{"compound": "PbBi2Te3Se", "space_group": "Pm", "method": "MACE-MPA-0 (machine-learned potential)", "remark": "doubtful: it includes the strain energy of another functional's geometry", "E_form [eV per atom]": -0.35}
{"compound": "scheelite-type YVO4", "method": "M06-2X", "theoretical maximum bandgap in the neighbourhood of the Fermi energy [eV]": 7.855, "theoretical ε(lowest unoccupied) − ε(highest occupied) [eV]": 7.855, "experimental value": "YVO4 (I41/amd): optical gap 3.7 eV (powder, 295 K, inflection point of the photoluminescence excitation edge)"}